As$_2$FeMn$_2$O$_9$ [I4cm, No. 108] | r2SCAN meta-GGA | highest spin moment of any atom 4.430 Bohr magnetons
VRe7GeSi13 [Cm] | GGA-PBE | highest spin moment of any atom 0.360 Bohr magnetons
MgCr2O4 [Cmc21], +1% uniaxial strain along [001] | GGA-PBE | highest spin moment of any atom 2.300 Bohr magnetons | strain energy 0.774 meV atom⁻¹ | uniaxial stress (tension positive) 2.729 GPa; vs expt.: unstrained MgCr2O4 (phase not stated): ordered moment 2.63 μB (for Cr, 4.2 K)
AgCrF$_6$Rb$_2$ [Fm-3m, No. 225] | PBE+U | highest spin moment of any atom 2.930 Bohr magnetons
Al$_2$Ca$_3$FeSi$_3$ [P6$_3$/mmc, No. 194] | GGA-PBE | highest spin moment of any atom 1.750 Bohr magnetons
spinel cadmium selenochromite [Fd-3m, No. 227], -2% axial strain in the [111] direction | r2SCAN meta-GGA | highest spin moment of any atom 3.173 Bohr magnetons
Ga$_2$O$_9$Sb$_2$V$_2$ [Pbam, No. 55] | r2SCAN meta-GGA | highest spin moment of any atom 1.780 Bohr magnetons
Co$_4$CrFeGe$_2$ [R-3m, No. 166], biaxially strained by +1% in the (0001) plane | GGA-PBEsol | highest spin moment of any atom 2.841 Bohr magnetons | strain energy 2.929 meV atom⁻¹ | avg. in-plane stress (+ = tension) 4.368 GPa
SrCr2Ga2O7 [C2/c] | PBE+U | highest spin moment of any atom 2.920 Bohr magnetons
CoCuLa$_2$Sb$_4$ [P-4m2, No. 115], biaxially strained by -1.5% in the (001) plane | WC (remark: doubtful) | highest spin moment of any atom 0.963 Bohr magnetons
Nb$_2$Ni$_9$Ta [P6$_3$mc, No. 186] | GGA-PBE | highest spin moment of any atom 0.000 Bohr magnetons
BaMnSb$_2$ [I4/mmm, No. 139], +1.5% axial strain in the [110] direction | HSE06 hybrid DFT | highest spin moment of any atom 4.345 Bohr magnetons; vs expt.: BaMnSb2 (I4/mmm): ordered moment 3.95 μB (for Mn, at 4 K, by neutron diffraction, on a single crystal)